{"compound": "L10 FeNi", "method": "PBE", "density of states within about 0.2 eV of the Fermi level [states/eV per atom]": 0.613, "mean Fermi velocity [10⁵ m/s]": 4.588, "spin polarisation near the Fermi level [%]": -32.36, "largest spin moment on one atom [μB]": 2.589, "experimental value": "FeNi (alloy, Fm-3m): ordered moment 2.6 μB (for Fe, neutron diffuse scattering)"}